Within PET-OMAD-S (machine-learned potential), PtCuAl3 [P3m1] (+2% biaxial strain in the (0001) plane, other dimensions held) (remark: without LO-TO splitting) is found to have a highest zone-center phonon frequency of 350 cm⁻¹.
Within MACE-MPA-0 (machine-learned potential), HfZrTi2Si4 [Pmm2, no. 25] is found to have a lowest optical phonon at the zone centre (negative if imaginary) of 67.73 cm⁻¹.
Within rigid-ion Morse (force field), perovskite MgGeO3 [Pnma, no. 62] is found to have a shear modulus (Hill average) of 125.9 GPa, a Young's modulus (Hill average) of 317.1 GPa, a Poisson's ratio (Hill average) of 0.259, a longitudinal speed of sound in a polycrystal of 8.693 km/s, a transverse speed of sound in a polycrystal of 4.957 km/s and an elastic Debye temperature of 777.4 K. Experimentally, MgGeO3 (ilmenite structure, R-3) has a longitudinal speed of sound of 7.97 km/s (polycrystal) and a transverse speed of sound of 4.21 km/s (polycrystal).
Hg2STe [R3m, no. 160] was studied in SevenNet-l3i5 (machine-learned potential), where its volume equals 32 Å³ per atom.
Within DFT-PBE, rhombohedral GeSe [R3m] is found to have a computed band gap of 0.5 eV. Measurements on GeSe (orthorhombic, Pnma) find a band gap of 1.14 eV (single crystal).
HfZr4O10 [I4/m, no. 87] was studied in DFT-r2SCAN, where its bulk modulus equals 260 GPa.
Within vdW-DF2, SrPbHf2O6 [I-42m] (remark: doubtful: it includes the strain energy of another functional's geometry) is found to have a formation energy of -3.3 eV per atom.
Within BLYP, In2Ga3AlN6 [Cm, no. 8] (ε_biax = -1.5% in the (100) plane) (remark: doubtful) is found to have a hole mass (harmonic mean over directions) of 0.410 m_e.
CdSnSeTe [Pmm2, no. 25] was studied in DFT (LDA), where its bulk modulus equals 43 GPa.
Within MACE-MPA-0 (machine-learned potential), InCrO3 [Pna21, no. 33] is found to have a volume of 11 Å³ per atom.
Within PBE0@PBE, ZnTa2O6 [C2/m, no. 12] (pressurized to 5 GPa) is found to have a computed band gap of 6.5 eV. Experimentally, ZnTa2O6 (Pbcn) at ambient pressure has a band gap of 4.36 eV.
Cs2PbMgBr6 [Pmm2, no. 25] was studied in DFT (LDA), where its mean electron effective mass equals 0.23 electron masses.
gamma-SnF2 (ε_biax = +2% in the (001) plane) was studied in LAK, where its energy relative to the unstrained cell equals 1.298 meV/atom and its mean in-plane stress, positive in tension equals 0.890 GPa.
Sn4C3Ge [P3m1] (-0.75% biaxial strain in the (11-20) plane) was studied in PW91, where its computed band gap equals 0.0 eV.
Within DFT-PBE, BaH2 [Fm-3m, no. 225] is found to have a density of 3.630 g/cm³, a mean distance to the nearest neighbour of 2.746 Å, a lattice constant a of 6.341 Å and a mean distance from the H site to its 4 nearest neighbours of 2.746 Å. Experimentally, BaH2 (Pnma) has a density of 4.2 g/cm³ (273 K).
Within rigid-ion Morse (force field), layered perovskite Sr2TiO4 (uniaxial strain ε = +1% along [100]) is found to have a volume of 14 Å³ per atom. Experiment gives unstrained Sr2TiO4 (I4/mmm) a volume of 13.58 Å³/atom (diffraction).